{"compound": "Ca1 Mg1", "space_group": "Pnma", "method": "AM05", "remark": "doubtful: it includes the strain energy of another functional's geometry", "E_form [eV/atom]": -0.03}
{"compound": "Al6 Nb1 Ti1", "space_group": "Cmme", "system": "at 8 GPa", "method": "GGA-PBEsol", "volume per atom [A^3/atom]": 14.8}
{"compound": "Al5 As2 Ga1 P4", "space_group": "Cm", "method": "r2SCAN meta-GGA", "calculated direct band gap [eV]": 1.934}
{"compound": "NiCrSb2", "space_group": "P63/mmc", "method": "PBEsol+DMFT", "remark": "not the ground state", "maximum long-time d-shell magnetic moment in the paramagnetic phase [μB]": 4.048, "maximum instantaneous local moment of a d shell [μB]": 4.181}
{"compound": "MnIr4CuCd2", "space_group": "P4/mmm", "method": "r2SCAN meta-GGA", "remark": "doubtful: two programs disagree under PBEsol", "crystal density [g/cm³]": 15.22}
{"compound": "Hg1 Mg3 Se8 Zn4", "space_group": "P3m1", "system": "-3% biaxial strain in the (0001) plane", "method": "PET-MAD-S 1.6 (machine-learned potential)", "elastic strain energy [meV/atom]": 14.45, "half-trace of the in-plane stress tensor (compression negative) [GPa]": -3.206}
{"compound": "CuCdHgGaS4", "space_group": "I-4", "method": "WC", "calculated direct band gap [eV]": 0.242}
{"compound": "P3 Rb1 Zn4", "space_group": "R-3m", "expt.": "P3 Rb1 Zn4 (P4/mmm): volume 20.74 Å³/atom (200 K, diffraction)", "method": "MACE-MPA-0 (machine-learned potential)", "volume per atom [A^3/atom]": 21.4}
{"compound": "Ca2NbO4", "space_group": "I4/mmm", "method": "MACE-MPA-0 (machine-learned potential)", "volume per atom [A^3/atom]": 14.0}
{"compound": "Ba2AlNbO6", "space_group": "Fm-3m", "method": "WC", "remark": "doubtful: it includes the strain energy of another functional's geometry", "E_form [eV/atom]": -3.16}
{"compound": "cinnabar CdTe", "expt.": "CdTe (zincblende, F-43m): band gap 1.43 eV (298 K)", "method": "HSE12s", "calculated direct band gap [eV]": 1.143, "median optical excitation energy [eV]": 4.326}
{"compound": "Cu3 Mo5 Ni2", "space_group": "Cm", "system": "at 10 GPa", "method": "HSE06 hybrid DFT", "calculated E_g [eV]": 0.00}
{"compound": "As8S9", "space_group": "R-3m", "expt.": "As8S9 (P2/c): volume 25.21 Å³/atom (diffraction)", "method": "r2SCAN+D3(BJ)", "volume per atom [A^3/atom]": 20.6}
{"compound": "rock-salt NaCl", "space_group": "Fm-3m", "system": "+2.25% biaxial strain in the (110) plane", "expt.": "unstrained NaCl (Fm-3m): band gap 8.9 eV", "method": "HSE06@PBE", "calculated E_g [eV]": 6.26}
{"compound": "CsMoBr6", "space_group": "R-3m", "method": "AM05", "magnetic moment [Bohr magnetons per atom]": 0.12}
{"compound": "chalcopyrite CdGeAs2", "system": "-1.2% biaxial strain in the (100) plane", "expt.": "unstrained CdGeAs2 (I-42d): band gap 0.53 eV", "method": "HSE06 hybrid DFT", "calculated direct band gap [eV]": 0.514}
{"compound": "Nb2 Sc1 Ta6", "space_group": "P-3m1", "system": "-2% uniaxial strain along [11-20]", "method": "GGA-PBEsol", "electronic density of states near the Fermi level (within about 0.2 eV) [states/eV per atom]": 1.226, "elastic strain energy [meV/atom]": 2.776, "longitudinal stress in uniaxial tension (+) or compression (−) [GPa]": -2.499}
{"compound": "Au1 O2 Rh1", "space_group": "R-3m", "method": "SCAN0", "median optical excitation energy [eV]": 6.056}
{"compound": "Ni5 Pd1 Pt4", "space_group": "P4/mmm", "method": "GGA-PBEsol", "E_form [eV/atom]": -0.07}
{"compound": "C4 Hf1 P1 Zr7", "space_group": "R3m", "method": "GGA-PBEsol", "E_form [eV/atom]": -0.85}
{"compound": "Ga3 Ti1 V2", "space_group": "Cmmm", "method": "r2SCAN meta-GGA", "electronic density of states near the Fermi level (within about 0.2 eV) [states/eV per atom]": 0.473, "VRH shear modulus G [GPa]": 81.15, "Hill-averaged Young's modulus [GPa]": 206.1, "VRH Poisson's ratio": 0.270, "longitudinal sound speed in the polycrystalline material [km/s]": 6.080, "aggregate shear-wave velocity V_S [km/s]": 3.413}
{"compound": "As7 In8 Sb1", "space_group": "I-42m", "method": "PBEsol+D3(BJ)", "calculated E_g [eV]": 0.00}
{"compound": "Ca1 O2 Zn1", "space_group": "Pmmn", "system": "-2.4% biaxial strain in the (001) plane", "method": "rigid-ion Morse (force field)", "volume per atom [A^3/atom]": 11.0}
{"compound": "HfGeSi2O8", "space_group": "P3", "system": "+0.8% biaxial strain in the (0001) plane", "method": "r2SCAN meta-GGA", "volume per atom [A^3/atom]": 18.9}
{"compound": "Co1 Fe6 Mn3 Ni6", "space_group": "I4mm", "system": "-1.5% uniaxial strain along [001]", "method": "r2SCAN meta-GGA", "remark": "doubtful", "elastic strain energy [meV/atom]": 1.346, "longitudinal stress in uniaxial tension (+) or compression (−) [GPa]": -2.265}
{"compound": "Ca1 Cl6 Ti1", "space_group": "R-3", "method": "HSE06 hybrid DFT", "onset of the high-absorption region (α ≥ 10/μm) [eV]": 3.462, "reflectance at 589 nm [%]": 13.44, "n(589 nm)": 2.158, "extinction coefficient at 589 nm": 0.000, "n(193 nm)": 1.585, "extinction coefficient at 193 nm": 0.617}
{"compound": "Hf1 Nb1 S6 Sn1", "space_group": "P-31c", "method": "PBEsol+DMFT", "maximum long-time d-shell magnetic moment in the paramagnetic phase [μB]": 0.135, "maximum instantaneous local moment of a d shell [μB]": 1.653, "m*/m_band": 1.089}
{"compound": "Cd5 Se4 Te1", "space_group": "R3m", "system": "+1% biaxial strain in the (11-20) plane", "method": "vdW-DF3-opt1", "volume per atom [A^3/atom]": 30.0}
{"compound": "Bi1 Cd2 O6 P1", "space_group": "Cmc2_1", "method": "AK13", "calculated direct band gap [eV]": 3.843}
{"compound": "SrCuAs", "space_group": "I41md", "method": "GGA-PBEsol", "remark": "without LO-TO splitting", "highest optical phonon frequency at Γ [cm⁻¹]": 223}
{"compound": "S4 Zr5", "space_group": "I4/m", "method": "HSE06 hybrid DFT", "electronic density of states near the Fermi level (within about 0.2 eV) [states/eV per atom]": 0.551}
{"compound": "Fe5Ni4Si3", "space_group": "Imm2", "system": "Imm2 order with 50% unlike pairs", "method": "r2SCAN meta-GGA", "magnetic moment [Bohr magnetons per atom]": 1.01}